[DFT (PBEsol)] TiAu₂ (space group No. 139): a = 3.413 Å, lattice constant c = 8.457 Å, crystal density = 14.89 g/cm³, average nearest-neighbor distance = 2.788 Å, minimum first-shell distance around Au = 2.788 Å, maximum distance from Au to its first-shell neighbors = 2.833 Å; vs measured: a = 3.43 Å
[DFT (PBEsol)] TaCo2 (space group Fd-3m): a = 6.643 Å, crystal density = 13.54 g/cm³, average nearest-neighbor distance = 2.484 Å, minimum first-shell distance around Co = 2.349 Å, maximum distance from Co to its first-shell neighbors = 2.349 Å; vs measured: a = 6.72 Å (β, C15 Cu2Mg type, high-temperature phase); TaCo2 (α, MgZn2 type, P63/mmc): density = 12.73 g/cm³ (X-ray density, X-ray diffraction)
[DFT (r2SCAN)] NiCu3Al (space group I4mm), at 2.5 GPa: a = 2.928 Å, lattice constant c = 13.47 Å, crystal density = 7.944 g/cm³, average nearest-neighbor distance = 2.456 Å, minimum first-shell distance around Cu = 2.445 Å, maximum distance from Cu to its first-shell neighbors = 2.928 Å
[hybrid DFT (HSE06)] TlHBr₂ (space group No. 140): a = 7.495 Å, lattice constant c = 8.375 Å, crystal density = 5.156 g/cm³, average nearest-neighbor distance = 2.151 Å, minimum first-shell distance around Tl = 3.509 Å, maximum distance from Tl to its first-shell neighbors = 3.509 Å
[DFT (r2SCAN)] Ga₅Al₂P₄Sb₃ (space group No. 160): a = 4.071 Å, lattice constant c = 70.14 Å, crystal density = 4.414 g/cm³, average nearest-neighbor distance = 2.435 Å, minimum first-shell distance around Sb = 2.569 Å, maximum distance from Sb to its first-shell neighbors = 2.656 Å
[DFT (r2SCAN)] Ba3NiNb2O9 (space group P-3m1): a = 5.759 Å, lattice constant c = 7.075 Å, crystal density = 6.541 g/cm³, average nearest-neighbor distance = 2.161 Å, minimum first-shell distance around Ba = 2.871 Å, maximum distance from Ba to its first-shell neighbors = 2.899 Å; vs measured: a = 5.755, c = 7.065 Å (2 K, neutron powder diffraction), density = 6.554 g/cm³ (1:2 ordered hexagonal perovskite, theoretical density from lattice parameters)
[DFT (r2SCAN)] MoPdSe₄ (space group No. 14): a = 6.115 Å, lattice constant b = 6.197 Å, lattice constant c = 6.219 Å, crystal density = 7.304 g/cm³, average nearest-neighbor distance = 2.513 Å, conventional unit-cell parameter β = 90.01 deg
[DFT (PBEsol)] Ti₂TaMn₃ (space group No. 123): a = 2.974 Å, lattice constant c = 8.888 Å, crystal density = 9.326 g/cm³, average nearest-neighbor distance = 2.567 Å